{"compound": "ordered SrHf0.5Ti0.5O3", "space_group": "Amm2", "system": "-2% isotropic strain within the (001) plane", "method": "revPBE", "remark": "doubtful", "mh* (harmonic average over directions) [m_e]": 1.528}
{"compound": "V3Zr2N5", "space_group": "R-3m", "system": "-2.25% strain along the [0001] axis, no transverse cell relaxation", "method": "CHGNet 0.3.0 (machine-learned potential)", "strain energy [meV atom⁻¹]": 4.313, "uniaxial stress σ (positive in tension) [GPa]": -5.878}
{"compound": "SnGeTe2", "space_group": "P4/mmm", "method": "PBE", "average volume per atom [Å3/atom]": 30.5}
{"compound": "SnSi2O6", "space_group": "C2", "system": "-0.75% isotropic strain within the (001) plane", "method": "PET-OMAD-S (machine-learned potential)", "average volume per atom [Å3/atom]": 14.0}
{"compound": "TaMo3C4", "space_group": "Pm-3m", "method": "PBEsol", "bulk elastic modulus [GPa]": 355}
{"compound": "Hf2ScKO6", "space_group": "P4/mmm", "method": "PBE0", "calculated Eg (direct) [eV]": 4.422}
{"compound": "NbTa4HfC6", "space_group": "P3m1", "method": "PET-OMat-S (machine-learned potential)", "average volume per atom [Å3/atom]": 11.4}
{"compound": "B1 InN", "method": "LAK", "average volume per atom [Å3/atom]": 13.0, "measured": "InN (P63mc): volume = 15.39 Å³/atom (diffraction)"}
{"compound": "Ni2SbTe2", "space_group": "P63/mmc", "method": "r2SCAN", "average DOS within approximately ±0.2 eV of the Fermi level [states/eV per atom]": 0.442}
{"compound": "AgCu2Al2", "space_group": "R3m", "method": "PET-OMat-S (machine-learned potential)", "bulk elastic modulus [GPa]": 107}
{"compound": "AlCu4Si", "space_group": "P-6m2", "system": "in the unit cell of Ni4AlSi", "method": "PBEsol", "average DOS within approximately ±0.2 eV of the Fermi level [states/eV per atom]": 0.252}
{"compound": "CaH2O2", "space_group": "P-3m1", "system": "under biaxial strain of +4.5% in the (0001) plane, other dimensions fixed", "method": "r²SCAN+D4", "calculated energy gap [eV]": 4.48}